Simulation summary

LiZnP (F-43m), -1.5% uniaxial strain along [001]
functional: PBEsol
cell volume per atom: 15 A^3/atom
expt.: unstrained LiZnP (F-43m): volume = 16.08 Å³/atom (diffraction)

AlB2-type HfB$_2$
functional: PBEsol
cell volume per atom: 10 A^3/atom
expt.: volume = 9.90 Å³/atom (diffraction)